Calculated properties

Calculations on Li2Ti3O7 (P21/m) with DD-r²SCANH yield a calculated VBM–CBM gap of 5.58 eV.
Experiment gives LiCu2Si (Fm-3m) a volume of 12.04 Å³/atom (diffraction). Calculations on LiCu2Si (Fm-3m) (compare: mixture) with RPBE yield a RPBE equilibrium volume of 12.35 Å³ per atom and a ΔE_f (RPBE) of -0.205 eV atom⁻¹.
When CsCu3O2 (P-3m1) is measured, the volume is 21.65 Å³/atom (diffraction). Calculations on CsCu3O2 (P-3m1) with r²SCAN+rVV10 yield a volume of 20.1 Å³ per atom.
Calculations on Ag3Au3In (P6_3/m) with DFT (r2SCAN) yield a ρ of 13.66 g/cm^3, an energy relative to competing phases of 16 meV/atom and an atomisation energy per atom of 3.15 eV atom⁻¹.